## CsPrHgSe3 in Cmcm
r2SCAN+rVV10 results
formation energy: -1.46 eV per atom

## La₃YO₆ in No. 148, Hᵢ
r2SCAN, against HSE06's band edges results
donor ionization energy: 2.10 eV
EA − EV: 3.28 eV
depth of the defect's deepest level from the nearer band edge: 2.10 eV
defect formation energy of the +1 hydrogen interstitial at the valence band edge with respect to gaseous H₂: -1.91 eV

## Mo₂AlGe₃ in No. 153, elements: metals
DFT-r2SCAN results
energy cost of the most favourable interchange of two atoms of different species: 0.02 eV

## Mg₇Ag₂(101̄0) surface in No. 164
DFT-r2SCAN results
vacuum work function: 3.85 eV

## In₄AsP₃ in No. 38
DFT-r2SCAN results
volume per atom: 26.4 Å3/atom

## ZnHfO₃ in No. 148
DFT-r2SCAN results
shear modulus G: 43 GPa
elastic modulus (E): 119 GPa

## WRu₃Si₂ in No. 123
r2SCAN with the RPA's correction results
mean formation energy of a set of vacancies (RPA-corrected): 1.88 eV

## TiGeO₄ in No. 65
DFT-HSE06 results
calculated VBM–CBM gap: 2.91 eV

## CdZn₃Se₄ in No. 215
DFT-HSE06 results
calculated lowest direct bandgap: 2.04 eV
calculated Eg^SOC: 1.90 eV
D_calc: 5.28 g/cm3
formation energy with respect to competing phases: 13 meV/atom
measured: CdZn3Se4 (alloy, F-43m): band gap 2.46 eV (film, 15 K, photoluminescence)

## Nb₂Ni₇(100) surface in No. 12, no spin
DFT-r2SCAN results
vacuum work function: 4.39 eV

## ScSbO₃(112̄0) surface in No. 160
r2SCAN+rVV10 results
E_surf: 1.30 J m-2

## Ba2Ta2O7 in Imma
DFT-r2SCAN results
electronic dielectric permittivity εel (r2SCAN meta-GGA): 4.54

## Sr₂ZnMoO₆ in No. 87
r2SCAN+rVV10 results
volume per atom: 12.3 Å3/atom
measured: volume 12.46 Å³/atom (diffraction)

## ZnInAlO4 in Cmcm
DFT-r2SCAN results
compression modulus: 176 GPa

## Zn2Fe3CrO8 in R-3m
r2SCAN+U results
volume per atom: 10.7 Å3/atom

## Ni₃TeSe in No. 146
r2SCAN+rVV10 results
formation energy: -0.23 eV per atom

## MgZn₄S₅ in No. 82
r2SCAN+rVV10 results
volume per atom: 19.9 Å3/atom

## La₆P₂Se₃S in No. 12
DFT-r2SCAN results
formation energy: -2.20 eV per atom

## Pd₆S in No. 163
DFT-r2SCAN results
remark: −2.00 eV on another face
E_ads of CO (r2SCAN): -2.243 eV

## Ba₃In₂WO₉ in No. 164
DFT-HSE06 results
formation energy: -2.38 eV per atom

## ThMg₁₅ in No. 187, Nᵢ
DFT-r2SCAN results
binding energy (BE) of one additional N atom: 1.99 eV
excess volume of the cell with one added N atom over the pristine cell: 6.2 Å^3
change in total magnetization of the cell upon insertion of one N atom: 0.00 μB

## Zr5MnSb2 in I4/mcm
DFT-r2SCAN results
largest atomic magnetic moment: 3.53 μB
saturation magnetization: 0.00 T
absolute spin polarisation at the Fermi level: 0.00 %
magnetic energy difference ΔE = E_other − EFM (lowest-energy other order): -39 meV per magnetic atom

## ScGeSe(001) surface in No. 129
the study of adsorption in HSE06+D4 (starting from r2SCAN+rVV10's structures) results
CO adsorption energy (HSE06+D4): -0.61 eV

## Th2Ni5Rh5 in Pmmm
DFT-r2SCAN results
volume per atom: 15.4 Å3/atom

## TiNi₁₅Si₂₄ in No. 156, titanium dissolved at low concentration
DFT-r2SCAN results
remark: with the Ti on Si
solution energy E_sol of the solute: -0.46 eV
dopant solution energy at the solubility limit: 1.26 eV
volume change per dopant atom: 3.9 Å^3
dopant–vacancy binding energy: 0.04 eV

## Pb5HfTi4O15 in Cm
r2SCAN+U results
volume per atom: 13.2 Å3/atom

## Sr₆Cu₃N₅ in No. 105, Hᵢ
DFT-r2SCAN results
excess volume of the cell with one added H atom over the pristine cell: 9.4 Å^3
change in total magnetization of the cell upon insertion of one H atom: 0.93 μB

## Zr₃AsO(130) surface in No. 63
DFT-r2SCAN results
E_surf: 1.19 J m-2

## Ba2SrTi2O7 in I4/mmm
DFT-HSE06 results
calculated VBM–CBM gap: 3.48 eV

## Hf₃TiC₄(001) surface in No. 123
DFT-r2SCAN results
remark: on the second side of (001), O next to Hf, H to C and Hf
H₂O dissociation barrier relative to the adsorbed molecule at the r2SCAN level: 0.34 eV
TS energy for H₂O bond scission calculated with the r2SCAN meta-GGA: -0.358 eV

## PaNBr in No. 166
optB86b-vdW results
formation energy: -1.84 eV per atom

## Y₃MoO₆(123̄2) surface in No. 148
DFT-r2SCAN results
E_surf: 1.53 J m-2